Calculated properties

potassium gold tin sulfide (K2Au2SnS4) (P-1) by vdW-DF-cx → volume 27 Å³/atom; vs expt.: volume = 26.85 Å³/atom (diffraction)
CsCl-type ScAl by HSE06 hybrid DFT → volume 19 Å³/atom
vacancy-ordered double perovskite Cs2SnBr6 by r2SCAN0 → lattice constant a 10.956 Å; vs expt.: a = 10.79 Å (J1_1 (K2PtCl6 type), diffraction)
cesium cadmium gold sulfide (CsCdAuS2) (Cmme) by HSE06 hybrid DFT → calculated least direct gap 3.53 eV
B2 CoAl by HSE06+D3 → formation energy -0.6 eV/atom; vs expt.: formation enthalpy = -26.4 kcal/mol (298 K)
YIG (Y3Fe5O12) by RPBE → isotropic shear modulus 62.2 GPa, isotropic Young's modulus 162 GPa, isotropic Poisson's ratio 0.298, elastic constant C11 213 GPa, elastic constant C12 93.2 GPa, elastic constant C13 93.2 GPa; vs expt.: shear modulus = 78.1 GPa (garnet, 296 K, Hill average of single-crystal stiffnesses), Young's modulus = 200 GPa (garnet), Poisson's ratio = 0.295 (garnet, 298 K, Hill average of single-crystal stiffnesses), C11 = 268 GPa (298 K, ultrasonic velocities), C12 = 110.6 GPa (298 K, ultrasonic velocities)
monoclinic MoO2 by LAK → lattice constant a 5.610 Å, lattice constant b 4.894 Å, lattice constant c 5.693 Å, cell angle β 119.27 degrees; vs expt.: a = 5.611, b = 4.856, c = 5.628 Å (monoclinic, on the paper's own axes)
cubic Y2O3 (Ia-3) by revPBE+D3 → volume 15 Å³/atom; vs expt.: volume = 14.90 Å³/atom (295 K, diffraction)
L12 ScPt3 (Pm-3m) by HSE06 hybrid DFT → lattice constant a 3.970 Å; vs expt.: a = 3.958 Å (ordered Cu3Au type)
gamma-Ni2SiO4 by HSE06+D3 (remark: D3 may have made this false) → calculated least direct gap 5.00 eV
tetragonal SrC2 (I4/mmm) by RPBE → volume 20 Å³/atom; vs expt.: volume = 19.09 Å³/atom (diffraction)
zircon-type YAsO4 (I4_1/amd) by DFT (PBEsol) → formation energy -2.5 eV/atom
rock-salt EuSe by rev-vdW-DF2 (remark: the same as its TO mode, since it is a metal in this method) → LO phonon at Γ 145 cm⁻¹; vs expt.: zone-centre LO phonon = 182 cm⁻¹ (cubic, 300 K, IR measurement)
siderite (FeCO3) (R-3c) by HSEsol (remark: in its own antiferromagnetic order) → net magnetic moment 0.0 μB/atom
pyrite-type OsS2 (Pa-3) by rVV10 → calculated band gap 0.0 eV; vs expt.: optical gap = 2.0 eV (298 K)
demicheleite-(Br) (BiSBr), using the r2SCAN-rVV10 relaxed structure by G0W0@HSE06 → calculated least direct gap 3.18 eV; vs expt.: BiSBr (Pnma): smallest direct gap = 2.03 eV (film, photothermal deflection spectroscopy)
mercury telluride (HgTe) (F-43m) by MS2 → bulk modulus 43 GPa; vs expt.: bulk modulus = 44 GPa (zincblende)
α-AgGaO2 by HSEsol → calculated band gap 2.1 eV; vs expt.: band gap = 2.5 eV (3-layer polytype, powder, diffuse reflectance)
hexagonal YAlO3 by r2SCAN meta-GGA → formation energy -3.5 eV/atom; vs expt.: YAlO3 (perovskite, Pnma): formation enthalpy = -1813.4 kJ/mol (298 K)
NaSc(SeO3)2 (Pnma) by SCAN → formation energy -1.9 eV/atom
post-perovskite CaPtO3 by r2SCAN meta-GGA → cohesive energy 5.03 eV per atom
CsCl-type TmZn by rVV10 → formation energy -0.4 eV/atom
rubidium copper titanium sulfide (Rb2Cu2TiS4) (P4_2/mcm) by r2SCAN meta-GGA → volume 23 Å³/atom; vs expt.: volume = 22.95 Å³/atom (153 K, diffraction)
ZnTa2O6 (P42/mnm) by HSE06+D3 → formation energy -2.6 eV/atom